DFT results

Mo2FeCsO8 [P-3, no. 147] by DD-RSH-CAM (remark: not the ground state) -> calculated maximum bandgap in the neighbourhood of the Fermi energy 5.887 eV, calculated HOMO-LUMO gap 5.887 eV, largest on-site spin moment 4.442 μB
Cd4Se3Te [R3m, no. 160], P atom occupying a Se lattice site (PSe) (site 3 of 3), 1 of 12 replaced by HSE -> calculated maximum bandgap in the neighbourhood of the Fermi energy 1.168 eV, calculated HOMO-LUMO gap 0.000 eV
Sb2Se2Te [R3m, no. 160], Hg atom occupying a Sb lattice site (HgSb) (next to 3 Se and 3 Te), 1 of 14 replaced by HSE06+D3(BJ) -> calculated maximum bandgap in the neighbourhood of the Fermi energy 0.430 eV, calculated HOMO-LUMO gap 0.000 eV
SnS [P2_1/m, no. 11], Te atom occupying a S lattice site (TeS), 1 of 16 replaced by LDA -> calculated maximum bandgap in the neighbourhood of the Fermi energy 0.224 eV, calculated HOMO-LUMO gap 0.224 eV [lab value: undoped SnS (phase not stated): band gap = 1.1 eV (indirect, bulk)]
Ag3PSe4 [Pmn2_1, no. 31], Ga atom occupying a P lattice site (GaP), 1 of 4 replaced by HSE -> calculated maximum bandgap in the neighbourhood of the Fermi energy 1.241 eV, calculated HOMO-LUMO gap 0.000 eV
RbBrCl2 [R-3m, no. 166] by LDA -> calculated maximum bandgap in the neighbourhood of the Fermi energy 2.129 eV, calculated HOMO-LUMO gap 2.129 eV
Zn6SSe5 [R3, no. 146] by r²SCAN -> calculated maximum bandgap in the neighbourhood of the Fermi energy 2.018 eV, calculated HOMO-LUMO gap 2.018 eV
β-NaFeO2-type MgSiN2, Be atom occupying a Mg lattice site (BeMg), 1 of 8 replaced by MGGAC -> calculated maximum bandgap in the neighbourhood of the Fermi energy 5.307 eV, calculated HOMO-LUMO gap 5.307 eV [lab value: undoped MgSiN2 (wurtzite-type superstructure, orthorhombic, Pna21): band gap = 5.6 eV (powder, X-ray absorption and emission spectroscopy)]
YK3Cl6 [R-3, no. 148], Se atom occupying a Cl lattice site (SeCl), 1 of 24 replaced by HSE -> calculated maximum bandgap in the neighbourhood of the Fermi energy 3.127 eV, calculated HOMO-LUMO gap 1.749 eV, total magnetic moment per cell 1 μB, largest on-site spin moment 0.698 μB
GeSb4S7 [P2_1/m, no. 11] by r2SCAN+rVV10 -> calculated maximum bandgap in the neighbourhood of the Fermi energy 1.240 eV, calculated HOMO-LUMO gap 1.240 eV
Ag4Rb2S3 [C2/m, no. 12] by HSE -> calculated maximum bandgap in the neighbourhood of the Fermi energy 0.975 eV, calculated HOMO-LUMO gap 0.975 eV
stibnite Sb2S3, B atom occupying a Sb lattice site (BSb) (3-fold site), 1 of 24 replaced by DD-RSH-CAM -> calculated maximum bandgap in the neighbourhood of the Fermi energy 1.836 eV, calculated HOMO-LUMO gap 1.836 eV [lab value: undoped Sb2S3 (orthorhombic stibnite, Pnma): band gap = 1.7 eV (single crystal, optical absorption)]
SnHf3O8 [P2, no. 3], Zr atom occupying a Hf lattice site (ZrHf) (site 1 of 3), 1 of 6 replaced by evGW0@r2SCAN -> calculated maximum bandgap in the neighbourhood of the Fermi energy 5.898 eV, calculated HOMO-LUMO gap 5.898 eV
rock-salt PbSe by optB88-vdW -> calculated maximum bandgap in the neighbourhood of the Fermi energy 0.400 eV, calculated HOMO-LUMO gap 0.400 eV [lab value: band gap = 0.27 eV (halite)]
alpha-P3N5 [C2/c, no. 15], Sn atom occupying a P lattice site (SnP) (site 1 of 2), 1 of 12 replaced by HLE17 -> calculated maximum bandgap in the neighbourhood of the Fermi energy 3.647 eV, calculated HOMO-LUMO gap 0.158 eV [lab value: P3N5 (amorphous): optical gap = 5.1 eV (film, approximate value)]
Zn3Cd2S2Te3 [R3m, no. 160] by MS-PBEl -> calculated maximum bandgap in the neighbourhood of the Fermi energy 0.359 eV, calculated HOMO-LUMO gap 0.359 eV
IrLiNa2Cl6 [R3, no. 146], neutral Na self-interstitial (Na_i), 40-atom supercell by TM -> calculated maximum bandgap in the neighbourhood of the Fermi energy 1.938 eV, calculated HOMO-LUMO gap 0.000 eV
CuAcTeO6 [P312, no. 149], neutral Ac self-interstitial (Ac_i), 27-atom supercell by GGA-PBEsol (remark: doubtful: two programs disagree under PBEsol) -> calculated maximum bandgap in the neighbourhood of the Fermi energy 0.769 eV, calculated HOMO-LUMO gap 0.445 eV
HfZnN2 [P3m1, no. 156], C atom occupying a N lattice site (CN) (6-fold site), 1 of 18 replaced by HSE -> calculated maximum bandgap in the neighbourhood of the Fermi energy 2.547 eV, calculated HOMO-LUMO gap 0.226 eV, total magnetic moment per cell 1 μB, largest on-site spin moment 0.276 μB
CuScCaS3 [Cmcm, no. 63], Sr atom occupying a Sc lattice site (SrSc), 1 of 6 replaced by r²SCAN -> calculated maximum bandgap in the neighbourhood of the Fermi energy 1.233 eV, calculated HOMO-LUMO gap 0.000 eV
TiZr3S8, neutral vacancy on the S sublattice (VS) (next to 1 Ti and 2 Zr) in a sheet, 36-atom supercell by HSE (remark: doubtful: a hybrid seldom loses a moment, so this one has probably kept a false state from its start) -> calculated maximum bandgap in the neighbourhood of the Fermi energy 1.289 eV, calculated HOMO-LUMO gap 1.289 eV, total magnetic moment per cell 0.000 μB, largest on-site spin moment 0.719 μB
Na3Sr2CaSb2Bi [Amm2, no. 38], neutral vacancy on the Na sublattice (VNa) (site 2 of 2), 36-atom supercell by HSE -> calculated maximum bandgap in the neighbourhood of the Fermi energy 0.793 eV, calculated HOMO-LUMO gap 0.000 eV
ScPbIO6 [P312] by HSE -> calculated maximum bandgap in the neighbourhood of the Fermi energy 3.337 eV, calculated HOMO-LUMO gap 3.337 eV
SrReF6 [R-3] by HSE -> calculated maximum bandgap in the neighbourhood of the Fermi energy 4.087 eV, calculated HOMO-LUMO gap 4.087 eV, largest on-site spin moment 2.690 μB